Rb2TcF6 (space group P-3m1) by r2SCAN meta-GGA => atomic volume 16 Å³ per atom; vs experiment: volume 16.21 Å³/atom (200 K, diffraction)
Co3Ni3Pt2 (space group R-3m) by r2SCAN meta-GGA => atomic volume 12 Å³ per atom
tetragonal TiBe2Si2 (space group P4/mmm) by r2SCAN meta-GGA => bulk modulus B 123 GPa
orthorhombic CaYbTe2 (space group Pnma) by DFT (PBE) => ΔHf -1.6 eV atom⁻¹
rhombohedral BaCaTc2O6 (space group R32) by HSE06 hybrid DFT => atomic volume 12 Å³ per atom
monoclinic Na3Cu2O4 (space group P21/c) by r2SCAN meta-GGA => atomic volume 13 Å³ per atom
tetragonal Cs3Mn4F12 (space group P4/mmm) by r2SCAN meta-GGA (remark: the magnetic order is undecided) => maximum local magnetic moment 4.20 μ_B, magnetisation μ0M 0.00 T, absolute value of the spin polarization at EF 0.0 %, FM stabilisation energy against the most favourable competing order -3 meV per magnetic atom
huebnerite MnWO4 by a Pourbaix diagram (r²SCAN+U, with tabulated energies of ions and oxides) => peak proportion of atoms other than oxygen and hydrogen passing into solution or the gas phase in the 1.23 to 1.8 V window at pH 0 50 %, volume ratio of oxygen-containing solid products to the parent phase at its least stable potential between 1.23 and 1.8 V at pH 0 0.8, maximum aqueous decomposition free energy ΔG_pbx between 1.23 and 1.8 V at pH 0 0.35 eV atom⁻¹
orthorhombic CsPd6S3 (space group Cmmm) by r2SCAN meta-GGA => atomic volume 22 Å³ per atom
trigonal Ga3Se2S (space group P3m1) by r2SCAN meta-GGA => calculated density 4.49 g/cm3, E_hull (compound itself excluded from the hull) 10 meV atom⁻¹, cohesive energy per atom 3.47 eV atom⁻¹
tetragonal Cu2AlPSe4 (space group I-4) by r²SCAN+rVV10 => magnetic moment per atom 0.0 μB per atom
hexagonal RbCuSe (space group P63/mmc) by r2SCAN meta-GGA => clamped-ion permittivity ε∞ computed with the r2SCAN functional 6.71
orthorhombic KMnVO4 (space group Pca21) by a learned potential, harmonic, on a structure that the potential relaxed and DFT didn't => lowest Γ-point optical phonon frequency from a machine-learned potential (negative if imaginary) 28 cm^-1, MLIP highest zone-center phonon frequency without the non-analytical correction 910 cm^-1, lowest phonon frequency at cell-doubling wavevectors from a machine-learning potential (negative if imaginary) 21 cm^-1, largest imaginary phonon frequency from a machine-learning potential (given as negative, 0 if none) 0 cm^-1, MLIP maximum phonon frequency 920 cm^-1, mean phonon frequency ⟨ω⟩ (MLIP) 339 cm^-1
cubic IrGa (space group P213) by DFT (PBE) => bulk modulus B 195 GPa
rhombohedral ZnPdF6 (space group R-3), compare: mixture by RPBE => V0 (RPBE) 14.07 Å³ per atom, RPBE enthalpy of formation ΔHf at 0 K -1.587 eV atom⁻¹; vs experiment: volume 12.10 Å³/atom (diffraction)
monoclinic SrAs3 (space group C2/m) by r²SCAN+rVV10 => calculated density 5.19 g/cm3, E_hull (compound itself excluded from the hull) -50 meV atom⁻¹, cohesive energy per atom 3.53 eV atom⁻¹, total density of states (TDOS) at EF 0.06 per eV per atom
orthorhombic Li2EuYbSb2 (space group Pmn21) by r2SCAN meta-GGA => atomic volume 25 Å³ per atom
monoclinic LaThVN4 (space group P21) by r²SCAN+rVV10 => ΔHf -1.6 eV atom⁻¹
MnPO4 (space group C2/c), double counting: following, kelvin: 600 by PBEsol+DMFT at 600 K => magnetic-ion contribution to the states at the poorer edge of that gap 66 %
Cs5CuO3 (space group P4/mmm) by DFT (PBE) => magnetic moment per atom 0.0 μB per atom
Mg4P2Te (space group I-4m2) by HSE06 hybrid DFT => calculated smallest direct gap 2.52 eV, calculated density 2.71 g/cm3, E_hull (compound itself excluded from the hull) 77 meV atom⁻¹
hexagonal NaSrP (space group P-62m) by HSE06 hybrid DFT => calculated smallest direct gap 2.04 eV
rhombohedral Sr2MnSnO6 (space group R-3) by r2SCAN meta-GGA => calculated density 6.11 g/cm3, E_hull (compound itself excluded from the hull) 38 meV atom⁻¹, cohesive energy per atom 5.23 eV atom⁻¹
demicheleite-(Cl) (BiSCl) by r²SCAN+D4 => calculated density 5.87 g/cm3; vs experiment: density 6.04 g/cm³ (298 K, X-ray)